Simulation summary

* rock-salt RbF: PBE0 C33 54.0 GPa, C44 10.8 GPa, C66 10.8 GPa; vs experiment: C44 = 9.3 GPa (295 K)
* Sr(NO3)2 in Pa-3: rVV10 C33 48.7 GPa, C44 19.2 GPa, C66 19.2 GPa; vs experiment: C44 = 14.6 GPa (single crystal, 293 K, ultrasonic)
* NbFeSb in No. 216: DFT (LDA) C33 358 GPa, C44 73.4 GPa, C66 73.4 GPa
* NaCl-type LiBr: BEEF-vdW C33 43.8 GPa, C44 20.4 GPa, C66 20.4 GPa; vs experiment: C44 = 19.1 GPa (single crystal, 298 K)
* AlSb in No. 216: PBE+D3 C33 81.3 GPa, C44 38.0 GPa, C66 38.0 GPa; vs experiment: C44 = 41 GPa
* ReB4 in P63/mmc: revTPSS C33 1050 GPa, C44 187 GPa, C66 226 GPa
* orthorhombic perovskite NaOsO₃: r2SCAN0 C33 296 GPa, C44 82.6 GPa, C66 88.6 GPa
* tetragonal CsPb₂Br₅: HSEsol C33 14.5 GPa, C44 8.7 GPa, C66 16.8 GPa
* L12 ScAl₃: r2SCAN+D3 C33 205 GPa, C44 86.6 GPa, C66 86.6 GPa
* antigorite (Mg₄₈Si₃₄O₈₅(OH)₆₂): PBE+D3 (remark: it relaxed far from the starting structure) C33 177 GPa, C44 65.7 GPa, C66 17.7 GPa
* fcc Cu: vdW-DF-cx C33 199 GPa, C44 88.9 GPa, C66 88.9 GPa; vs experiment: C44 = 75.3 GPa (fcc, single crystal, 298 K), C66 = 75.2 GPa (single crystal)
* chalcopyrite CuGaSe2 in I-42d: DFT-HSE06 C33 92.7 GPa, C44 42.6 GPa, C66 42.4 GPa
* fcc Ir in Fm-3m: HSE06+D3 C33 741 GPa, C44 344 GPa, C66 344 GPa; vs experiment: C44 = 256 GPa (single crystal, 300 K)
* rock-salt PbSe in No. 225: optB86b-vdW C33 134 GPa, C44 16.5 GPa, C66 16.5 GPa; vs experiment: C44 = 15.9 GPa (rock salt, 298 K)
* Bi₂MnTe₄ in No. 166: HSE06+D3 (remark: D3 may have made this false) C33 61.3 GPa, C44 34.9 GPa, C66 30.2 GPa
* rock-salt YbTe: OFR2 C33 118 GPa, C44 21.8 GPa, C66 21.8 GPa
* chalcopyrite ZnSnP₂: OFR2 C33 110 GPa, C44 54.0 GPa, C66 53.9 GPa
* NiO in Fm-3m: RPBE C33 300 GPa, C44 58.7 GPa, C66 58.7 GPa; vs experiment: C44 = 110 GPa (298 K, experiment quoted from du Plessis et al. 1971)
* rock-salt KI: r2SCAN+rVV10 C33 36.0 GPa, C44 3.8 GPa, C66 3.8 GPa; vs experiment: C44 = 3.7 GPa (cubic, single crystal, 298 K)
* pyrite-type NiS₂: DFT-PBEsol C33 172 GPa, C44 58.9 GPa, C66 58.9 GPa
* scheelite-type PbMoO₄: DFT-PBE C33 84.6 GPa, C44 22.8 GPa, C66 31.9 GPa; vs experiment: C33 = 92 GPa (ultrasound velocities), C44 = 26.4 GPa (single crystal, 293 K), C66 = 35.4 GPa (experiment of Gabrielyan 1975)
* B2 TiNi in Pm-3m: vdW-DF-cx C33 190 GPa, C44 50.1 GPa, C66 50.1 GPa; vs experiment: C44 = 40 GPa (B2)
* cubic TiC: DFT (LDA) C33 592 GPa, C44 179 GPa, C66 179 GPa; vs experiment: C44 = 175 GPa
* cubic BaSnO₃ in No. 221: rev-vdW-DF2 C33 272 GPa, C44 94.9 GPa, C66 94.9 GPa
* skutterudite CoAs₃: DFT (LDA) C33 288 GPa, C44 86.8 GPa, C66 86.8 GPa
* scheelite-type BaWO₄ in No. 88: revPBE C33 67.2 GPa, C44 21.6 GPa, C66 22.9 GPa
* smithsonite (ZnCO₃) in No. 167: DFT-PBE C33 141 GPa, C44 34.7 GPa, C66 58.9 GPa
* monoclinic Cu₂GeS₃ in No. 9: BEEF-vdW C33 112 GPa, C44 26.1 GPa, C66 35.7 GPa
* B3 BeTe: optB88-vdW C33 96.9 GPa, C44 49.9 GPa, C66 49.9 GPa
* alpha-Ti₃AlC₂: PBE+D3 C33 320 GPa, C44 133 GPa, C66 148 GPa
* L12-ordered CoPt₃: optB86b-vdW C33 320 GPa, C44 122 GPa, C66 122 GPa; vs experiment: C44 = 102 GPa (L12 ordered (Cu3Au type), single crystal, 300 K, inelastic neutron scattering)
* Co₂SiO₄ in No. 62: r2SCAN0 C33 326 GPa, C44 58.9 GPa, C66 52.0 GPa